Al₃PAs₂ in No. 156, at 3 gigapascals
functional: PET-OMAD-S (machine-learned potential)
mean lattice thermal conductivity at 300 K: 40.78 W/(m K)
lattice thermal conductivity across the c axis at 300 K: 44.61 W/(m K)
lattice thermal conductivity along the c axis at 300 K: 33.12 W/(m K)
mean lattice thermal conductivity at 300 K with a single isotope of each element: 40.78 W/(m K)

Cd2ZnSTe2 in Cm
functional: PET-OMAD-S (machine-learned potential)
mean lattice thermal conductivity at 300 K: 4.960 W/(m K)
mean lattice thermal conductivity at 300 K with a single isotope of each element: 5.059 W/(m K)

zinc-blende MgSe, (111) plane strained biaxially by +0.75%
functional: PBEsol
mean lattice thermal conductivity at 300 K: 18.75 W/(m K)
lattice thermal conductivity across the c axis at 300 K: 19.04 W/(m K)
lattice thermal conductivity along the c axis at 300 K: 18.18 W/(m K)
mean lattice thermal conductivity at 300 K with a single isotope of each element: 20.10 W/(m K)

CdHg₄S₅ in No. 44
functional: r2SCAN
remark: doubtful
mean lattice thermal conductivity at 300 K: 0.673 W/(m K)
mean lattice thermal conductivity at 300 K with a single isotope of each element: 0.675 W/(m K)

Zn₂SeS in No. 115, periodic 3/3 multilayer
functional: PET-OMat-S (machine-learned potential)
mean lattice thermal conductivity at 300 K: 11.84 W/(m K)
lattice thermal conductivity across the c axis at 300 K: 12.49 W/(m K)
lattice thermal conductivity along the c axis at 300 K: 10.55 W/(m K)
mean lattice thermal conductivity at 300 K with a single isotope of each element: 12.29 W/(m K)

LiCdSeCl in No. 160
functional: r2SCAN
mean lattice thermal conductivity at 300 K: 2.583 W/(m K)
lattice thermal conductivity across the c axis at 300 K: 2.690 W/(m K)
lattice thermal conductivity along the c axis at 300 K: 2.369 W/(m K)
mean lattice thermal conductivity at 300 K with a single isotope of each element: 2.614 W/(m K)

CdO in No. 216
functional: PBEsol
mean lattice thermal conductivity at 300 K: 15.43 W/(m K)
mean lattice thermal conductivity at 300 K with a single isotope of each element: 16.02 W/(m K)

SrMg2AsP in P3m1, 1 + 1 superlattice
functional: PET-MAD-S 1.6 (machine-learned potential)
mean lattice thermal conductivity at 300 K: 6.080 W/(m K)
lattice thermal conductivity across the c axis at 300 K: 6.741 W/(m K)
lattice thermal conductivity along the c axis at 300 K: 4.758 W/(m K)
mean lattice thermal conductivity at 300 K with a single isotope of each element: 6.154 W/(m K)

Te₂Se in No. 160, (0001) plane strained biaxially by -1.2%
functional: PET-OMAD-S+D3(BJ) (machine-learned potential)
mean lattice thermal conductivity at 300 K: 1.986 W/(m K)
lattice thermal conductivity across the c axis at 300 K: 2.207 W/(m K)
lattice thermal conductivity along the c axis at 300 K: 1.542 W/(m K)
mean lattice thermal conductivity at 300 K with a single isotope of each element: 2.006 W/(m K)

delafossite AgAlO₂ in No. 166, (0001) plane strained biaxially by -0.8%
functional: PET-MAD-S 1.6+D3(BJ) (machine-learned potential)
mean lattice thermal conductivity at 300 K: 54.62 W/(m K)
lattice thermal conductivity across the c axis at 300 K: 59.07 W/(m K)
lattice thermal conductivity along the c axis at 300 K: 45.73 W/(m K)
mean lattice thermal conductivity at 300 K with a single isotope of each element: 55.40 W/(m K)

zinc-blende InN
functional: PBEsol
mean lattice thermal conductivity at 300 K: 114.4 W/(m K)
mean lattice thermal conductivity at 300 K with a single isotope of each element: 115.7 W/(m K)
expt.: InN (wurtzite, P63mc): thermal conductivity = 1 W/(cm K) (300 K)

Na₄BaAs₂ in No. 166
functional: r2SCAN
mean lattice thermal conductivity at 300 K: 0.653 W/(m K)
lattice thermal conductivity across the c axis at 300 K: 0.719 W/(m K)
lattice thermal conductivity along the c axis at 300 K: 0.520 W/(m K)
mean lattice thermal conductivity at 300 K with a single isotope of each element: 0.653 W/(m K)

SrCaO2 in R-3m
functional: r2SCAN
remark: doubtful
mean lattice thermal conductivity at 300 K: 8.669 W/(m K)
lattice thermal conductivity across the c axis at 300 K: 8.740 W/(m K)
lattice thermal conductivity along the c axis at 300 K: 8.526 W/(m K)
mean lattice thermal conductivity at 300 K with a single isotope of each element: 8.730 W/(m K)

In₂GaN₃ in No. 164, (0001) plane strained biaxially by -2%
functional: PET-OMat-S+D3(BJ) (machine-learned potential)
mean lattice thermal conductivity at 300 K: 6.862 W/(m K)
lattice thermal conductivity across the c axis at 300 K: 6.551 W/(m K)
lattice thermal conductivity along the c axis at 300 K: 7.485 W/(m K)
mean lattice thermal conductivity at 300 K with a single isotope of each element: 6.876 W/(m K)

Al₃B₄N₇ in No. 160, at 10 gigapascals
functional: PET-OMat-S (machine-learned potential)
mean lattice thermal conductivity at 300 K: 71.31 W/(m K)
lattice thermal conductivity across the c axis at 300 K: 75.63 W/(m K)
lattice thermal conductivity along the c axis at 300 K: 62.66 W/(m K)
mean lattice thermal conductivity at 300 K with a single isotope of each element: 73.61 W/(m K)

BeZn₂Te₃ in No. 44
functional: PET-MAD-S 1.6 (machine-learned potential)
mean lattice thermal conductivity at 300 K: 20.14 W/(m K)
mean lattice thermal conductivity at 300 K with a single isotope of each element: 21.12 W/(m K)

ScInN₂ in No. 59, at 2 gigapascals
functional: PET-OMAD-S (machine-learned potential)
mean lattice thermal conductivity at 300 K: 11.23 W/(m K)
mean lattice thermal conductivity at 300 K with a single isotope of each element: 11.24 W/(m K)

cubic diamond (C)
functional: PBEsol
mean lattice thermal conductivity at 300 K: 2386 W/(m K)
mean lattice thermal conductivity at 300 K with a single isotope of each element: 3301 W/(m K)
expt.: thermal conductivity = 2400 W/(m K) (single crystal, 295 K)

2H-ZnS
functional: r2SCAN
mean lattice thermal conductivity at 300 K: 37.05 W/(m K)
lattice thermal conductivity along the c axis at 300 K: 37.13 W/(m K)
mean lattice thermal conductivity at 300 K with a single isotope of each element: 41.05 W/(m K)
expt.: ZnS (cubic, F-43m): thermal conductivity = 0.27 W/(cm K), or 27 W/(m K) (300 K); ZnS (zincblende, F-43m): thermal conductivity = 0.264 W/(cm K) (273 K)

wurtzite BAs in P63mc
functional: r2SCAN
mean lattice thermal conductivity at 300 K: 1069 W/(m K)
lattice thermal conductivity across the c axis at 300 K: 1154 W/(m K)
lattice thermal conductivity along the c axis at 300 K: 899.3 W/(m K)
mean lattice thermal conductivity at 300 K with a single isotope of each element: 1234 W/(m K)
expt.: BAs (F-43m): thermal conductivity = 1500 W/(m K) (295 K, nanosecond TDTR), thermal conductivity = 2400 W/(m K) (295 K, nanosecond TDTR with no transducer); BAs (zincblende, F-43m): thermal conductivity = 1300 W/(m K) (single crystal, 298 K)

InP in No. 136
functional: PET-OMAD-S (machine-learned potential)
mean lattice thermal conductivity at 300 K: 21.03 W/(m K)
lattice thermal conductivity across the c axis at 300 K: 18.86 W/(m K)
lattice thermal conductivity along the c axis at 300 K: 25.37 W/(m K)
mean lattice thermal conductivity at 300 K with a single isotope of each element: 21.10 W/(m K)
expt.: InP (F-43m): thermal conductivity = 67 W/(m K) (298 K); InP (zincblende, F-43m): thermal conductivity = 70 W/(m K) (298 K)

AlN in No. 216
functional: r2SCAN
mean lattice thermal conductivity at 300 K: 306.7 W/(m K)
mean lattice thermal conductivity at 300 K with a single isotope of each element: 307.2 W/(m K)
expt.: AlN (P63mc): thermal conductivity = 250 W/(m K) (ceramic)

Mg₄ZnO₅ in No. 166, at 6 gigapascals
functional: r2SCAN
mean lattice thermal conductivity at 300 K: 19.98 W/(m K)
lattice thermal conductivity across the c axis at 300 K: 24.41 W/(m K)
lattice thermal conductivity along the c axis at 300 K: 11.12 W/(m K)
mean lattice thermal conductivity at 300 K with a single isotope of each element: 21.44 W/(m K)

Hg₄Te₃Se in No. 215
functional: PBEsol
remark: metallic, and in good metals electrons carry most of the heat; the lattice part leaves out scattering by electrons, so may be too high
mean lattice thermal conductivity at 300 K: 0.821 W/(m K)
mean lattice thermal conductivity at 300 K with a single isotope of each element: 0.822 W/(m K)